When an intermetallic WMo2(001) slab in Fmmm, No. 69 (6.7 Å thick) is calculated with PBEsol, the density of states within about 0.2 eV of the Fermi energy is 0.969 states/eV per atom.
When a D023 ZrAl3(100) slab (10.0 Å thick) is calculated with PBE, the surface energy per unit area is 1.68 J m-2.
We ran WC on Ag_Pd in intermetallic HfPdAl in F-43m, No. 216 (dopant: Ag, 25%) (remark: doubtful) and found that its density of states within about 0.4 eV of the Fermi energy is 0.945 states/eV per atom.
When a zinc-blende AlP(110) slab in F-43m, No. 216 (13.6 Å thick) is calculated with WC, the electron affinity χ is 4.55 eV.
When ScAlO3 in R3c is calculated with PBEsol (remark: without LO-TO splitting), the maximum zone-center phonon frequency (no LO-TO splitting) is 700 1/cm.
When neutral H_i in alpha-cristobalite SiO2 (O-rich case, periodic cell with 24 atoms) is calculated with SevenNet-0 (machine-learned potential), the formation enthalpy is 2.37 eV.
We ran HSE06@PBE on a Si(001) slab (H-terminated 5.5 Å slab) and found that its calculated minimum direct band gap is 2.748 eV. Measurements on Si (Fd-3m) find a smallest direct gap of 3.29 eV (at 300 K, by electroreflectance, on a single crystal).
We ran r2SCAN+rVV10 on an α-Sr2VO4(001) slab in I4/mmm, No. 139 (6.3 Å thick) and found that its WF is 1.99 eV.
When a zinc-blende CdS(110) slab (10.5 Å thick) is calculated with rSCAN, the electron affinity χ is 4.40 eV. Experiment gives CdS (P63mc) an electron affinity of 4.5 eV (approximate value).
We ran HSE06@PBE on neutral Vac_S (next to 2 Bi and 1 Sb) in a sheet of BiSb3S3Te3 (calculated in a cell of 20 atoms) (remark: doubtful) and found that its ionization energy is 5.08 eV.
When a (100) film of InGaAs2 (about 12 Å thick ({11-20} on the underlying hexagonal axes), with N for the outermost As) is calculated with PBEsol, the calculated minimum direct band gap is 0.615 eV.
We ran PBE on neutral Al_Ga in GaAl3N3P in P3m1, No. 156 (calculated in a cell of 32 atoms) and found that its average outward displacement of the defect's nearest neighbors is -0.057 angstrom and its maximum atomic displacement in the host lattice is 0.058 angstrom.
When neutral Vac_Se (site 1 of 4) in niobium tungsten selenide NbW3Se8 in Pmm2, No. 25 (vs. pure elements, 24 atoms/cell) is calculated with r2SCAN+D3(BJ), the formation enthalpy is 2.99 eV.
We ran PBEsol on the titanium tungsten oxide TiWO5 in Cc, No. 9 and found that its cell length a is 12.49 angstrom, its cell length b is 4.826 angstrom and its unit-cell edge length c is 5.435 angstrom.
When neutral Vac_Ru in zirconium ruthenium nickel silicide ZrRuNiSi2 in I-4m2, No. 119 (vs. pure elements, 25 atoms/cell) is calculated with PBE, the formation enthalpy is 1.31 eV.
When neutral Vac_Ir in iridium platinum silicide IrPt3Si4 in Pm, No. 6 (calculated in a cell of 32 atoms) is calculated with PBE, the density of states within about 0.4 eV of the Fermi energy is 0.219 states/eV per atom.
When TiSnSiO6 in P1, No. 1 is calculated with PBE (remark: doubtful), the mh* (harmonic average over directions) is 3.754 m₀.
We ran LDA on a neutral Ge vacancy (site 2 of 2) in Ge2BiSbTe5 in R3m (36-atom cell, from the pure elements) (remark: doubtful: it includes the strain energy of another functional's geometry) and found that its formation enthalpy is 0.83 eV.
When Br substituting for Se in MgZnSe2 in R-3m (1 in 26) is calculated with PBEsol, the calculated largest eigenvalue gap in the neighborhood of the Fermi level is 0.448 eV and the calculated electronic gap between occupied and empty levels is 0.000 eV.
When intermetallic SrAg2Ga in R-3m, No. 166 is calculated with PBEsol (remark: doubtful), the density of states within about 0.4 eV of the Fermi energy is 0.461 states/eV per atom.
When the copper gallium selenide CuGaSe2 in P4/mmm, No. 123 is calculated with PBEsol, the density of states within about 0.4 eV of the Fermi energy is 0.394 states/eV per atom.
When neutral Vac_Ba in barium calcium lead oxide BaCa2PbO in P4/mmm, No. 123 (vs. pure elements, 30 atoms/cell) is calculated with revPBE+D3(BJ), the formation enthalpy is 2.22 eV.
When Bi_Ta in tantalum niobium nitride TaNbN2 in P-6m2, No. 187 (1 out of 9) is calculated with r2SCAN, the cell length a is 2.983 angstrom, the unit-cell edge length c is 5.658 angstrom, the average nearest-neighbor distance at the 6-coordinate dopant site is 2.425 angstrom and the relative change in volume per atom is 2.568 %.
We ran PBE on neutral Hf_Nb (site 1 of 3) in hafnium zirconium niobium nitride HfZr2Nb3N6 in Pm, No. 6 (calculated in a cell of 24 atoms) and found that its density of states within about 0.4 eV of the Fermi energy is 0.317 states/eV per atom.